DFT results

| Crystal | Symmetry | Case | Functional | Calculated width of the largest electronic gap close to E_F [eV] | Calculated energy gap between occupied and unoccupied states [eV] | observed |
|---|---|---|---|---|---|---|
| lonsdaleite silicon | - | - | HSE06@PBE | 0.993 | 0.993 | band gap = 1.2 eV (4-layer polytype, optical transmission) |
| orthorhombic lead(II) oxide | - | - | HSE06@PBE | 2.901 | 2.901 | band gap = 2.8 eV (massicot) |
| AlPS4 | I-4 | Ge substituting for P, 20% Ge | r²SCAN | 2.699 | 0.000 | - |
| ordered Ga0.5Al0.5As0.5Sb0.5 | R3m | neutral antimony vacancy (V_Sb), supercell of 28 atoms | PBE | 0.468 | 0.000 | - |